Simulation summary

compound; space group; system; method; average volume per atom [Å3/atom]; lab value
C16H11N3; P-1; -; HSE06+D3; 10; volume 9.89 Å³/atom (293 K, diffraction)
monoclinic C16H28CuN2O2; C2/c; (100) in-plane biaxial strain of -2.25%; r2SCAN+D3(BJ); 8; unstrained C16H28CuN2O2 (C2/c): volume 9.14 Å³/atom (173 K, diffraction)